{"formula": "ZrSiC2", "sg": "P63mc", "xc": "GGA-PBE", "theoretical smallest direct gap [eV]": 0.691}
{"formula": "high quartz (SiO2)", "case": "biaxially strained by +2.4% in the (10-10) plane", "experiment": "unstrained SiO2 (P42/mnm): optical gap 8.75 eV (single crystal, 290 K, optical absorption threshold)", "xc": "HSE06@PBE", "theoretical smallest direct gap [eV]": 7.320}
{"formula": "alpha-quartz-type AlPO4", "case": "-1.5% axial strain in the [11-20] direction", "xc": "PBE0@PBE", "theoretical smallest direct gap [eV]": 8.504}
{"formula": "SnF2", "sg": "Fm-3m", "xc": "GLLB-SC", "theoretical smallest direct gap [eV]": 5.589}